Computed values

compound & symmetry & system & theory & result & expt. \\
\hline
MgAl$_4$As$_4$Se & R3m, #160 & - & DFT (LDA) & electron effective mass 0.34 electron masses & - \\
FeCo$_4$Pd & P3m1, #156 & - & AM05 & density of states within about 0.2 eV of the Fermi level 1.132 states/eV per atom; spin polarisation near the Fermi level -68.17 %; largest spin moment on one atom 2.415 μB & - \\
rhombohedral germanium telluride & - & under uniaxial strain of -0.5% in the [1$\bar{1}$00] direction & DFT-HSE06 & volume 27.5 Å³ per atom & unstrained GeTe (Fm-3m): volume 27.16 Å³/atom (diffraction) \\
SrGa2Te4 & Cccm & - & DFT-PBEsol & formation energy -0.72 eV per atom & - \\